Relaxed structures from a DFT study of interstitial Ni in HfSiO4 (I41/amd)

They can include metastable forms and reference structures, such as a clean host or a free molecule. Learned potentials proposed many of the starting structures, and made any amorphous part.

A periodic cell (Hf42NiO168Si42, charge +1, atomic moments summing to 1 μB), relaxed in r2SCAN:
253
Lattice="-13.1625 0 5.9708 -6.5812 -13.1625 0 3.2906 3.2906 14.927" pbc="T T T"
O -4.509 -8.225 0.343
Si -3.291 -4.927 0.744
O -6.6 -10.28 1.146
O -6.84 -12.708 1.183
O -9.869 -12.732 1.82
O -3.289 -6.14 1.828
O -3.296 -3.712 1.825
Si -6.581 -4.925 2.243
Hf -3.313 -1.643 2.242
Si -6.626 -11.453 2.263
O -1.216 -1.687 2.639
O -7.798 -8.222 2.656
O -5.366 -8.22 2.659
O -5.371 -1.638 2.656
O -11.949 -11.519 3.317
O -5.385 -11.474 3.339
O -7.798 -4.931 3.322
O -5.365 -4.927 3.323
O -7.818 -11.451 3.353
Hf -9.88 -11.51 3.738
Si -6.584 -8.215 3.739
Hf -9.869 -4.947 3.728
Hf -3.293 -4.924 3.735
Si -6.587 -1.642 3.733
O -9.881 -9.443 4.146
O -9.875 -7.013 4.147
O -9.85 -2.873 4.129
O -3.292 -2.855 4.142
O -3.278 -0.425 4.14
O -3.293 -6.998 4.151
O -13.157 -9.45 4.809
O -6.58 -9.427 4.826
O -13.166 -7.021 4.81
O -6.583 -6.999 4.816
O -6.58 -2.857 4.815
O -6.587 -0.426 4.815
O -0.019 -0.408 4.797
Hf -13.136 -11.515 5.216
Hf -6.59 -11.498 5.244
Si -9.876 -8.229 5.228
Hf -13.165 -4.967 5.214
Hf -6.579 -4.933 5.23
Si -9.852 -1.677 5.222
Si -3.279 -1.64 5.222
O -11.085 -11.522 5.642
O -8.658 -11.517 5.649
O -15.214 -11.449 5.599
O -11.092 -4.939 5.642
O -8.655 -4.94 5.64
O -4.504 -4.93 5.64
O -2.072 -4.925 5.638
O -17.679 -11.586 5.752
O -15.24 -8.23 6.304
O -11.093 -8.233 6.306
O -8.659 -8.23 6.306
O -4.511 -8.213 6.315
O -11.087 -1.752 6.29
O -8.646 -1.673 6.317
O -4.496 -1.637 6.3
O -2.061 -1.648 6.297
Si -9.87 -11.521 6.726
Si -16.354 -11.432 6.724
Hf -13.163 -8.236 6.72
Hf -6.586 -8.218 6.723
Si -9.871 -4.959 6.715
Si -3.287 -4.931 6.719
Hf -13.26 -1.738 6.674
Hf -6.552 -1.647 6.714
O -13.167 -10.307 7.134
O -6.579 -10.298 7.136
O -13.166 -6.169 7.128
O -6.582 -6.148 7.134
O -13.166 -3.747 7.129
O -6.576 -3.716 7.135
O -6.593 0.427 7.134
O 0.008 0.432 7.131
Ni -11.555 0.126 7.244
O -16.413 -10.267 7.827
O -9.875 -10.305 7.803
O -9.874 -6.167 7.799
O -3.289 -6.146 7.802
O -9.858 -3.749 7.81
O -3.286 -3.715 7.798
O -3.288 0.424 7.801
O -9.703 0.451 7.778
Si -13.159 -11.52 8.217
Hf -16.452 -8.19 8.223
Hf -9.875 -8.237 8.211
Hf -3.294 -8.218 8.218
Si -13.164 -4.962 8.214
Si -6.578 -4.934 8.214
Hf -9.782 -1.73 8.234
Hf -3.273 -1.646 8.213
Si 0.002 1.646 8.214
O -14.381 -8.222 8.627
O -11.949 -8.233 8.625
O -7.8 -8.227 8.625
O -5.364 -8.223 8.631
O -7.763 -1.662 8.633
O -5.344 -1.641 8.622
O -1.205 -1.645 8.619
O -11.937 -1.539 8.592
O -14.373 -11.508 9.306
O -11.943 -11.521 9.293
O -14.379 -4.94 9.291
O -11.941 -4.943 9.283
O -7.797 -4.933 9.292
O -5.363 -4.935 9.294
O -1.215 1.644 9.292
O 1.217 1.647 9.293
Hf -16.43 -11.487 9.748
Si -13.164 -8.225 9.706
Si -6.584 -8.226 9.704
Hf -9.868 -4.964 9.713
Hf -3.289 -4.93 9.703
Si -13.165 -1.623 9.692
Si -6.545 -1.646 9.714
Si 0.009 -1.646 9.701
Hf -3.289 1.641 9.706
O -16.455 -9.429 10.135
O -9.877 -9.448 10.118
O -9.877 -7.018 10.118
O -3.279 -7.006 10.127
O -9.865 -2.858 10.11
O -3.283 -2.86 10.117
O -9.862 -0.428 10.096
O -3.281 -0.43 10.118
O -13.167 -9.44 10.788
O -6.584 -9.441 10.785
O -13.163 -7.006 10.783
O -6.586 -7.01 10.786
O -6.564 -2.862 10.788
O -13.12 -2.85 10.755
O -6.569 -0.425 10.784
O 0.008 -0.431 10.781
Hf -13.152 -11.512 11.202
Si -16.457 -8.208 11.208
Si -9.882 -8.234 11.197
Si -3.281 -8.223 11.203
Hf -13.161 -4.933 11.192
Hf -6.579 -4.935 11.199
Si -9.867 -1.634 11.194
Si -3.286 -1.645 11.198
Hf -0.006 1.645 11.192
O -17.663 -11.515 11.612
O -15.24 -11.51 11.615
O -11.086 -4.935 11.603
O -8.657 -4.937 11.606
O -4.506 -4.931 11.61
O -2.073 -4.929 11.608
O -4.509 1.645 11.608
O -2.078 1.648 11.609
O 2.069 1.656 11.609
O -15.24 -8.214 12.284
O -11.097 -8.228 12.277
O -8.666 -8.228 12.275
O -4.506 -8.219 12.279
O -11.086 -1.631 12.266
O -8.65 -1.639 12.269
O -4.503 -1.643 12.277
O -2.071 -1.646 12.278
Si -16.454 -11.512 12.703
Hf -13.167 -8.221 12.69
Hf -6.606 -8.221 12.68
Si -9.873 -4.934 12.688
Si -3.289 -4.923 12.685
Hf -13.155 -1.64 12.684
Hf -6.575 -1.645 12.691
Hf -0.002 -1.65 12.686
Si -3.294 1.648 12.689
O -13.169 -10.299 13.104
O -6.596 -10.297 13.101
O -13.163 -6.147 13.099
O -6.587 -6.149 13.098
O -13.159 -3.715 13.091
O -6.583 -3.718 13.101
O -6.588 0.431 13.103
O -0.021 0.427 13.092
O -16.456 -10.295 13.778
O -9.884 -10.298 13.766
O -9.877 -6.15 13.767
O -3.29 -6.145 13.762
O -9.873 -3.715 13.763
O -3.288 -3.714 13.772
O -9.87 0.431 13.775
O -3.298 0.432 13.768
Hf -9.881 -8.225 14.18
Hf -3.359 -8.192 14.159
Si -13.162 -4.93 14.178
Si -6.584 -4.934 14.181
Hf -9.867 -1.645 14.181
Hf -3.289 -1.637 14.181
Si -6.591 1.647 14.183
Si -0.043 1.642 14.168
O -14.384 -8.227 14.598
O -11.951 -8.227 14.598
O -7.813 -8.227 14.592
O -5.396 -8.2 14.572
O -11.939 -1.646 14.589
O -7.797 -1.648 14.591
O -5.364 -1.646 14.593
O -1.216 -1.642 14.593
O -14.377 -4.932 15.26
O -11.947 -4.933 15.26
O -7.799 -4.935 15.261
O -5.366 -4.933 15.26
O -7.804 1.647 15.268
O -5.376 1.647 15.265
O -1.244 1.65 15.259
O 1.17 1.622 15.252
Si -13.168 -8.229 15.673
Si -6.6 -8.222 15.672
Hf -9.873 -4.936 15.67
Hf -3.294 -4.909 15.677
Si -6.582 -1.648 15.671
Hf -9.876 1.646 15.681
Hf -3.306 1.649 15.673
O -16.443 -9.442 16.1
O -9.874 -9.443 16.082
O -9.873 -7.008 16.084
O -9.87 -2.862 16.084
O -3.289 -2.851 16.091
O -9.871 -0.428 16.091
O -3.295 -0.421 16.089
O -6.586 -0.432 16.749
O -13.171 -9.442 16.764
O -13.168 -7.017 16.761
O -6.588 -7.008 16.752
O -13.159 -2.863 16.752
O -6.581 -2.862 16.755
Si -9.871 -8.227 17.158
Hf -13.165 -4.933 17.163
Hf -6.585 -4.936 17.166
Si -9.872 -1.649 17.165
Hf -6.584 1.634 17.164
O -11.095 -4.949 17.582
O -8.659 -4.937 17.575
O -8.655 1.644 17.596
O -4.514 1.652 17.583
O -11.089 -8.235 18.233
O -11.088 -1.659 18.245
O -8.657 -1.649 18.249
O -15.242 -8.227 18.282
Hf -13.148 -8.236 18.637
Si -9.874 -4.945 18.654
Si -9.881 1.649 18.659
O -13.195 -6.173 19.09
O -13.164 -3.729 19.069
O -6.579 2.861 19.103
O -9.911 0.416 19.729
O -9.887 2.855 19.758
Si -13.169 -4.939 20.154
O -11.945 -1.643 20.564

A periodic cell (Hf42NiO168Si42, charge +3, atomic moments summing to 1 μB), relaxed in r2SCAN:
253
Lattice="-13.1625 0 5.9708 -6.5812 -13.1625 0 3.2906 3.2906 14.927" pbc="T T T"
O -4.506 -8.253 0.344
Si -3.289 -4.925 0.742
O -6.724 -10.277 1.114
O -6.732 -12.757 1.211
O -9.847 -12.733 1.83
O -3.288 -6.14 1.824
O -3.291 -3.71 1.825
Si -6.721 -11.404 2.237
Si -6.584 -4.922 2.248
Hf -3.337 -1.649 2.255
O -5.366 -8.254 2.642
O -1.2 -1.679 2.627
O -7.798 -8.229 2.66
O -5.381 -1.635 2.662
O -11.941 -11.525 3.313
O -7.799 -4.925 3.33
O -5.366 -4.932 3.325
O -7.792 -11.452 3.399
Hf -9.905 -11.506 3.743
Si -6.576 -8.238 3.734
Hf -9.873 -4.939 3.741
Hf -3.293 -4.926 3.737
Si -6.6 -1.647 3.735
O -9.879 -9.447 4.146
O -9.875 -7.011 4.147
O -3.299 -7.004 4.139
O -3.287 -2.85 4.138
O -3.269 -0.421 4.142
O -9.934 -2.834 4.187
O -13.159 -9.46 4.805
O -6.533 -9.486 4.787
O -13.166 -7.033 4.805
O -6.578 -7.029 4.819
O -6.584 -2.859 4.82
O -6.603 -0.429 4.815
O -0.014 -0.376 4.793
Hf -13.133 -11.518 5.21
Si -9.872 -8.23 5.225
Hf -13.164 -4.992 5.198
Hf -6.576 -4.943 5.226
Si -9.868 -1.596 5.23
Si -3.27 -1.639 5.224
Hf -6.647 -11.51 5.335
O -15.245 -11.456 5.557
O -11.097 -11.529 5.641
O -11.097 -4.95 5.641
O -8.657 -4.94 5.64
O -4.503 -4.932 5.636
O -2.071 -4.924 5.629
O -8.68 -11.519 5.669
O -17.771 -11.662 5.997
O -15.238 -8.235 6.295
O -11.088 -8.237 6.305
O -8.648 -8.247 6.297
O -4.516 -8.213 6.31
O -8.67 -1.681 6.33
O -4.49 -1.637 6.296
O -2.048 -1.645 6.293
O -11.126 -1.461 6.327
Si -9.898 -11.528 6.742
Si -16.316 -11.406 6.718
Hf -13.159 -8.24 6.718
Hf -6.581 -8.209 6.73
Si -9.875 -4.974 6.71
Si -3.286 -4.933 6.716
Hf -13.322 -1.792 6.652
Hf -6.534 -1.66 6.704
O -13.178 -10.319 7.127
O -6.593 -10.305 7.147
O -13.166 -6.169 7.12
O -6.583 -6.15 7.13
O -13.138 -3.744 7.137
O -6.576 -3.719 7.131
O -6.609 0.42 7.127
O -0.003 0.437 7.149
Ni -11.518 0.189 7.463
O -9.724 0.404 7.746
O -16.312 -10.279 7.841
O -9.89 -10.309 7.807
O -9.868 -6.171 7.801
O -3.289 -6.148 7.798
O -9.896 -3.743 7.789
O -3.283 -3.716 7.794
O -3.3 0.416 7.807
Si -13.147 -11.53 8.212
Hf -16.444 -8.177 8.212
Hf -9.874 -8.246 8.208
Hf -3.294 -8.216 8.209
Si -13.158 -4.975 8.216
Si -6.578 -4.935 8.214
Hf -3.263 -1.654 8.219
Si -0.007 1.647 8.242
Hf -9.71 -1.791 8.276
O -14.381 -8.222 8.621
O -11.949 -8.239 8.618
O -7.797 -8.229 8.621
O -5.364 -8.222 8.63
O -7.736 -1.67 8.638
O -5.331 -1.643 8.616
O -1.197 -1.647 8.618
O -11.908 -1.46 8.6
O -18.429 -11.66 8.933
O -14.369 -11.545 9.298
O -11.944 -11.525 9.294
O -11.936 -4.952 9.283
O -14.376 -4.938 9.285
O -7.803 -4.926 9.284
O -5.364 -4.94 9.293
O -1.226 1.642 9.305
O 1.213 1.651 9.306
Si -13.163 -8.23 9.7
Si -6.584 -8.225 9.705
Hf -9.865 -4.99 9.724
Hf -3.287 -4.929 9.698
Si -13.165 -1.595 9.698
Si -6.513 -1.649 9.724
Si 0.016 -1.643 9.702
Hf -3.293 1.634 9.715
Hf -16.365 -11.47 9.768
O -9.873 -9.456 10.115
O -16.473 -9.434 10.13
O -9.873 -7.028 10.114
O -3.255 -7.007 10.127
O -9.847 -2.866 10.118
O -3.28 -2.863 10.117
O -9.831 -0.432 10.089
O -3.277 -0.434 10.122
O -13.1 -2.833 10.739
O -13.175 -9.45 10.777
O -6.584 -9.44 10.787
O -13.161 -7.01 10.777
O -6.589 -7.011 10.787
O -6.551 -2.865 10.791
O -6.557 -0.426 10.787
O 0.012 -0.429 10.784
Si -16.464 -8.207 11.204
Si -9.881 -8.244 11.194
Si -3.26 -8.224 11.199
Hf -13.159 -4.939 11.185
Hf -6.573 -4.936 11.2
Si -9.854 -1.632 11.201
Si -3.281 -1.65 11.201
Hf -6.556 1.644 11.217
Hf -0.013 1.643 11.203
O -17.686 -11.518 11.549
O -15.254 -11.501 11.614
O -11.081 -4.937 11.598
O -8.653 -4.947 11.604
O -4.502 -4.932 11.608
O -2.065 -4.924 11.601
O -4.508 1.642 11.611
O -2.08 1.645 11.615
O 2.066 1.653 11.613
O -15.244 -8.22 12.272
O -11.096 -8.233 12.268
O -8.665 -8.231 12.274
O -4.496 -8.216 12.27
O -11.084 -1.625 12.256
O -8.642 -1.637 12.276
O -4.498 -1.646 12.283
O -2.067 -1.65 12.281
Si -16.49 -11.511 12.685
Hf -13.167 -8.221 12.673
Hf -6.614 -8.224 12.669
Si -9.869 -4.934 12.687
Si -3.281 -4.916 12.677
Hf -13.145 -1.655 12.696
Hf -0.003 -1.653 12.687
Hf -6.566 -1.648 12.701
Si -3.295 1.646 12.694
O -13.171 -10.3 13.1
O -6.604 -10.298 13.102
O -6.572 -6.159 13.107
O -13.162 -6.146 13.088
O -13.155 -3.716 13.078
O -6.585 -3.721 13.101
O -6.59 0.433 13.1
O -0.027 0.425 13.098
O -16.494 -10.294 13.76
O -9.887 -10.299 13.768
O -9.874 -6.149 13.764
O -3.273 -6.145 13.751
O -9.869 -3.712 13.758
O -3.282 -3.715 13.775
O -9.904 0.434 13.756
O -3.299 0.432 13.774
Hf -3.384 -8.178 14.115
Hf -9.878 -8.224 14.169
Si -13.159 -4.931 14.168
Si -6.582 -4.935 14.181
Hf -9.86 -1.645 14.181
Hf -3.287 -1.632 14.182
Si -6.597 1.648 14.181
Si -0.066 1.643 14.165
O -14.383 -8.226 14.574
O -11.943 -8.223 14.576
O -7.805 -8.228 14.588
O -5.379 -8.249 14.586
O -11.936 -1.645 14.585
O -7.793 -1.635 14.601
O -5.362 -1.637 14.603
O -1.212 -1.645 14.593
O 1.157 1.623 15.249
O -14.373 -4.927 15.252
O -11.945 -4.927 15.251
O -7.795 -4.936 15.263
O -5.364 -4.923 15.261
O -7.813 1.645 15.263
O -5.387 1.645 15.267
O -1.25 1.653 15.271
Si -13.163 -8.225 15.637
Si -6.602 -8.228 15.672
Hf -9.87 -4.933 15.664
Hf -3.302 -4.883 15.669
Si -6.578 -1.639 15.682
Hf -9.882 1.647 15.675
Hf -3.318 1.646 15.67
O -16.426 -9.442 16.098
O -9.867 -9.448 16.076
O -9.858 -7.008 16.072
O -9.87 -2.86 16.081
O -3.29 -2.849 16.095
O -9.868 -0.423 16.088
O -3.294 -0.419 16.094
O -13.164 -9.436 16.732
O -13.157 -7.015 16.733
O -6.569 -7.017 16.755
O -13.152 -2.86 16.752
O -6.579 -2.854 16.764
O -6.585 -0.424 16.773
Si -9.849 -8.226 17.138
Hf -13.165 -4.918 17.146
Hf -6.587 -4.926 17.165
Si -9.871 -1.646 17.161
Hf -6.596 1.637 17.159
O -11.099 -4.96 17.578
O -8.658 -4.944 17.573
O -4.532 1.644 17.592
O -8.657 1.665 17.597
O -11.068 -8.228 18.212
O -11.085 -1.657 18.246
O -15.226 -8.232 18.305
O -8.659 -1.649 18.25
Hf -13.101 -8.219 18.545
Si -9.875 -4.956 18.647
Si -9.884 1.658 18.657
O -13.213 -6.198 19.096
O -13.163 -3.739 19.064
O -6.566 2.914 19.089
O -9.892 0.422 19.736
O -9.91 2.857 19.767
Si -13.17 -4.949 20.147
O -11.937 -1.635 20.567

A periodic cell (Hf16NiO64Si16), relaxed in r2SCAN with forces of up to 0.17 eV/Å left:
97
Lattice="6.5812 -6.5812 5.9708 6.5812 6.5812 5.9708 -6.5812 -6.5812 5.9708" pbc="T T T"
O -1.228 -1.633 2.674
O 1.2 -1.619 2.672
Si -0.015 -1.63 3.752
Hf 3.279 1.657 3.751
O 3.246 -2.807 4.145
O 3.292 -0.397 4.161
O -0.013 -2.85 4.825
O -0.016 -0.418 4.832
Hf -0.014 -4.932 5.241
Si 3.278 -1.608 5.239
O -4.493 -4.921 5.653
O -2.075 -4.924 5.658
O 2.055 -4.904 5.652
O 4.485 -4.78 5.655
O 2.064 1.652 5.651
O 4.494 1.661 5.659
O 2.063 -1.619 6.314
O 4.494 -1.626 6.317
Si -3.288 -4.93 6.734
Si 3.274 -4.886 6.731
Hf -0.006 -1.654 6.722
Hf 6.565 -1.632 6.73
Si 3.275 1.662 6.735
Hf 6.601 4.926 6.758
O -0.013 -6.157 7.148
O 6.554 -6.132 7.15
O 0.002 -3.734 7.125
O 6.559 0.435 7.146
O 6.584 -3.693 7.175
O 6.566 2.864 7.157
O -3.295 -6.142 7.811
O 3.289 -6.124 7.789
O -3.313 -3.714 7.809
O 3.255 -3.691 7.832
O 3.266 0.447 7.815
O 3.276 2.88 7.811
Hf -3.294 -8.211 8.224
Hf 3.281 -8.205 8.22
Si -0.012 -4.937 8.22
Si 6.565 -4.924 8.236
Hf 3.284 -1.626 8.227
Si 6.545 1.647 8.227
O -1.223 -8.236 8.64
O 1.208 -8.212 8.638
O -1.209 -1.795 8.589
O 1.219 -1.677 8.616
O 5.356 -1.629 8.638
O 7.79 -1.629 8.634
O -1.232 -4.928 9.295
O 1.202 -4.933 9.299
O 5.348 -4.921 9.311
O 7.785 -4.935 9.309
O 5.333 1.65 9.305
O 7.753 1.648 9.31
Si -0.007 -8.215 9.717
Hf 3.271 -4.916 9.714
Si 0.027 -1.706 9.709
Si 6.574 -1.633 9.713
Hf 3.272 1.659 9.716
Hf 9.805 1.728 9.706
O 3.277 -9.426 10.128
O 3.278 -6.994 10.119
O 9.856 -2.853 10.126
O 3.279 -2.848 10.141
O 3.286 -0.418 10.137
O 9.828 -0.416 10.154
O 0.016 -9.409 10.82
O -0.019 -6.996 10.789
O -0.003 -2.896 10.807
O 6.574 -2.851 10.783
O 6.576 -0.422 10.795
O 0.247 -0.506 10.872
Hf 0.023 -11.469 11.243
Si 3.278 -8.207 11.2
Hf -0.018 -4.942 11.21
Hf 6.569 -4.924 11.212
Si 9.865 -1.658 11.221
Si 3.289 -1.633 11.218
O 2.056 -4.944 11.613
O 4.489 -4.911 11.633
O 2.067 -8.21 12.288
O 4.49 -8.209 12.28
O 2.092 -1.647 12.318
O 4.511 -1.636 12.289
O 8.65 -1.64 12.294
O 11.089 -1.64 12.292
Si 3.264 -4.926 12.7
Hf 6.578 -1.64 12.698
O 6.55 -6.144 13.124
O 6.621 -3.708 13.079
O 3.27 -6.141 13.782
O 3.207 -3.697 13.763
Hf 3.265 -8.236 14.17
Si 6.578 -4.907 14.18
O 5.292 -4.711 15.172
O 7.773 -4.904 15.28
Ni 5.237 -6.501 15.955

A periodic cell (Hf16NiO64Si16), relaxed in r2SCAN with forces of up to 0.15 eV/Å left:
97
Lattice="6.5812 -6.5812 5.9708 6.5812 6.5812 5.9708 -6.5812 -6.5812 5.9708" pbc="T T T"
O -1.189 -1.642 2.628
O 1.236 -1.64 2.65
Si 0.012 -1.634 3.721
Hf 3.33 1.619 3.744
O 3.295 -2.868 4.135
O 3.303 -0.438 4.145
O -0.008 -2.85 4.802
O 0.018 -0.414 4.796
Hf 0.033 -4.926 5.213
Si 3.276 -1.656 5.216
O -4.469 -5.044 5.623
O -2.031 -4.986 5.602
O 2.096 -4.923 5.628
O 4.532 -4.92 5.63
O 2.09 1.644 5.626
O 4.518 1.668 5.628
O 2.061 -1.651 6.289
O 4.478 -1.663 6.305
Si -3.212 -5.034 6.698
Si 3.313 -4.931 6.705
Hf 0.002 -1.635 6.703
Hf 6.527 -1.564 6.691
Si 3.303 1.649 6.708
Hf 6.602 4.944 6.712
O 0.015 -6.145 7.13
O 6.597 -6.143 7.118
O 0.021 -3.713 7.12
O 6.606 -3.705 7.138
O 6.555 0.479 7.105
O 6.614 2.888 7.121
O -3.254 -6.222 7.788
O 3.312 -6.152 7.771
O -3.106 -3.828 7.838
O 3.31 -3.722 7.789
O 3.307 0.429 7.783
O 3.301 2.86 7.788
Hf -3.278 -8.261 8.197
Hf 3.311 -8.222 8.211
Si 0.023 -4.926 8.204
Si 6.604 -4.942 8.208
Hf 3.302 -1.655 8.204
Si 6.598 1.676 8.198
O -1.21 -8.253 8.587
O 1.227 -8.199 8.637
O -1.165 -1.647 8.62
O 1.248 -1.638 8.617
O 5.371 -1.62 8.622
O 7.81 -1.524 8.62
O -1.188 -4.917 9.289
O 1.242 -4.939 9.28
O 5.391 -4.926 9.282
O 7.836 -4.933 9.268
O 5.384 1.665 9.274
O 7.814 1.655 9.278
Si -0.015 -8.214 9.689
Hf 3.315 -4.954 9.689
Si 0.042 -1.643 9.701
Si 6.598 -1.612 9.693
Hf 3.317 1.634 9.676
Hf 9.887 1.65 9.693
O 3.32 -9.444 10.091
O 3.393 -7.015 10.061
O 3.303 -2.877 10.102
O 9.883 -2.847 10.107
O 3.309 -0.442 10.097
O 9.895 -0.404 10.155
O -0.134 -6.976 10.733
O -0.021 -9.436 10.763
O 0.031 -2.857 10.775
O 6.617 -2.849 10.753
O 0.017 -0.424 10.772
O 6.585 -0.414 10.794
Hf 0.004 -11.523 11.169
Si 3.299 -8.218 11.176
Hf 0.019 -4.927 11.181
Hf 6.597 -4.923 11.184
Si 3.308 -1.66 11.177
Si 9.885 -1.644 11.205
O 2.094 -4.963 11.597
O 4.528 -4.939 11.604
O 1.933 -7.914 12.029
O 4.526 -1.664 12.249
O 4.503 -8.157 12.279
O 2.092 -1.654 12.258
O 8.668 -1.652 12.279
O 11.108 -1.657 12.271
Si 3.309 -4.95 12.677
Hf 6.592 -1.637 12.68
Ni 2.06 -9.623 12.797
O 6.605 -6.145 13.094
O 6.604 -3.713 13.084
O 3.299 -3.729 13.749
O 3.323 -6.141 13.787
Hf 3.365 -8.184 14.231
Si 6.602 -4.926 14.167
O 5.385 -4.933 15.249
O 7.813 -4.92 15.253

A periodic cell (Hf16NiO64Si16), relaxed in r2SCAN with forces of up to 0.30 eV/Å left:
97
Lattice="6.5812 -6.5812 5.9708 6.5812 6.5812 5.9708 -6.5812 -6.5812 5.9708" pbc="T T T"
Ni 1.504 0.085 2.201
O -1.21 -1.641 2.645
O 1.232 -1.808 2.698
Si -0.018 -1.65 3.747
Hf 3.301 1.65 3.747
O 3.33 -2.878 4.156
O 3.362 -0.435 4.161
O -0.034 -2.858 4.833
O 0.006 -0.421 4.812
Hf -0.009 -4.927 5.221
Si 3.313 -1.655 5.227
O -4.518 -4.938 5.631
O -2.081 -4.908 5.618
O 2.059 -4.941 5.635
O 4.486 -4.933 5.62
O 2.071 1.627 5.641
O 4.502 1.647 5.641
O 4.516 -1.655 6.321
O 2.082 -1.649 6.291
Si -3.293 -4.916 6.699
Si 3.278 -4.94 6.709
Hf 0.006 -1.642 6.717
Hf 6.586 -1.625 6.717
Si 3.285 1.637 6.721
Hf 6.581 4.923 6.699
O -0.015 -6.146 7.131
O 6.403 -6.102 7.088
O -0.004 -3.716 7.134
O 6.55 -3.683 7.111
O 6.581 0.434 7.131
O 6.554 2.854 7.115
O -3.16 -6.164 7.754
O 3.283 -6.154 7.792
O -3.298 -3.725 7.801
O 3.282 -3.724 7.785
O 3.292 0.422 7.801
O 3.284 2.859 7.793
Hf -3.243 -8.28 8.209
Hf 3.298 -8.228 8.205
Si -0.008 -4.931 8.211
Si 6.514 -4.863 8.21
Hf 3.298 -1.653 8.21
Si 6.574 1.652 8.207
O -1.182 -8.233 8.611
O 1.238 -8.213 8.622
O -1.212 -1.639 8.624
O 1.221 -1.648 8.616
O 5.368 -1.635 8.63
O 7.802 -1.639 8.626
O -1.215 -4.915 9.299
O 1.211 -4.937 9.285
O 5.332 -4.9 9.308
O 7.757 -4.774 9.328
O 5.359 1.647 9.284
O 7.791 1.66 9.285
Si 0.021 -8.217 9.698
Hf 3.273 -4.941 9.703
Si 0.009 -1.64 9.699
Si 6.585 -1.633 9.705
Hf 3.288 1.638 9.698
Hf 9.862 1.638 9.7
O 3.295 -9.444 10.11
O 3.3 -7.013 10.117
O 3.307 -2.874 10.091
O 9.881 -2.86 10.117
O 3.292 -0.436 10.127
O 9.873 -0.43 10.117
O 0.01 -9.433 10.771
O 0.005 -7.003 10.779
O -0.003 -2.861 10.772
O 6.579 -2.842 10.795
O 0.022 -0.425 10.778
O 6.586 -0.416 10.782
Hf -0.025 -11.501 11.17
Si 3.296 -8.232 11.194
Hf -0.005 -4.93 11.194
Hf 6.564 -4.915 11.215
Si 3.303 -1.673 11.185
Si 9.874 -1.646 11.194
O 2.066 -4.942 11.608
O 4.499 -4.948 11.615
O 2.076 -8.236 12.269
O 4.508 -8.231 12.278
O 2.085 -1.741 12.25
O 4.523 -1.678 12.261
O 11.087 -1.654 12.272
O 8.657 -1.646 12.27
Si 3.282 -4.959 12.688
Hf 6.588 -1.635 12.687
O 6.577 -6.15 13.102
O 6.585 -3.717 13.101
O 3.276 -6.174 13.765
O 3.303 -3.757 13.777
Hf 3.293 -8.231 14.182
Si 6.58 -4.935 14.178
O 5.364 -4.94 15.257
O 7.795 -4.93 15.255

A periodic cell (Hf16NiO64Si16, charge -4), relaxed in r2SCAN with forces of up to 0.12 eV/Å left:
97
Lattice="6.5812 -6.5812 5.9708 6.5812 6.5812 5.9708 -6.5812 -6.5812 5.9708" pbc="T T T"
O 1.096 -2.547 2.466
O -1.181 -1.62 2.692
Ni 1.5 0.083 2.657
Si 0.341 -1.497 3.62
Hf 3.259 1.582 3.789
O 3.243 -2.829 4.132
O 3.826 -0.385 4.293
O 0.112 -2.781 4.819
O -0.188 -0.43 4.931
Hf -0.028 -4.849 5.188
Si 3.36 -1.603 5.205
O 4.362 -4.729 5.502
O -4.543 -4.977 5.606
O 2.005 -4.954 5.629
O -2.121 -4.924 5.631
O 4.478 1.703 5.633
O 2.061 1.564 5.716
O 2.13 -1.546 6.281
O 4.522 -1.782 6.359
Hf 0.002 -1.619 6.64
Si -3.354 -4.94 6.716
Si 3.25 -4.923 6.673
Hf 6.588 -1.712 6.727
Si 3.305 1.644 6.738
O 5.867 -6.079 6.802
Hf 6.619 5.013 6.849
O 6.383 2.763 6.966
O -0.034 -6.137 7.115
O 6.603 -3.793 7.099
O -0.017 -3.71 7.11
O 6.561 0.378 7.151
O 3.265 -6.153 7.742
O -3.241 -6.157 7.8
O -3.318 -3.723 7.781
O 3.244 -3.733 7.778
O 3.37 0.427 7.812
O 3.275 2.857 7.814
Si 6.537 -5.184 8.074
Hf 3.387 -8.225 8.205
Si -0.008 -4.926 8.192
Hf 3.303 -1.66 8.185
Si 6.562 1.674 8.16
Hf -3.483 -8.28 8.252
O -1.189 -8.272 8.573
O 1.251 -8.215 8.626
O 1.245 -1.662 8.576
O 5.374 -1.669 8.633
O 7.804 -1.654 8.637
O -1.209 -1.647 8.617
O 1.233 -4.956 9.241
O 5.345 -4.95 9.244
O -1.207 -4.898 9.278
O 7.776 1.554 9.255
O 5.366 1.718 9.287
O 7.78 -4.628 9.455
Si 0 -8.22 9.674
Hf 3.314 -4.947 9.671
Si 0.036 -1.659 9.672
Si 6.584 -1.63 9.716
Hf 3.277 1.642 9.705
Hf 9.823 1.669 9.664
O 3.293 -9.452 10.118
O 3.297 -7.015 10.121
O 3.307 -2.872 10.082
O 9.885 -2.845 10.105
O 3.3 -0.44 10.097
O 9.897 -0.41 10.133
O 0.044 -2.893 10.7
O 0.08 -0.41 10.688
O -0.01 -9.44 10.76
O 0.035 -7.024 10.78
O 6.527 -2.811 10.822
O 6.568 -0.383 10.756
Hf -0.106 -11.53 11.162
Si 3.295 -8.238 11.193
Hf -0.038 -4.931 11.165
Hf 6.584 -4.943 11.153
Si 3.308 -1.662 11.177
Si 9.876 -1.648 11.198
O 2.058 -4.958 11.595
O 4.487 -4.934 11.579
O 2.076 -1.702 12.208
O 4.522 -1.634 12.23
O 8.64 -1.644 12.25
O 2.067 -8.253 12.259
O 4.479 -8.287 12.297
O 11.073 -1.709 12.283
Si 3.281 -4.981 12.662
Hf 6.554 -1.632 12.694
O 6.569 -6.16 13.139
O 6.58 -3.722 13.081
O 3.29 -6.211 13.728
O 3.318 -3.801 13.761
Hf 3.306 -8.267 14.195
Si 6.581 -4.924 14.165
O 5.353 -4.932 15.235
O 7.81 -4.91 15.219
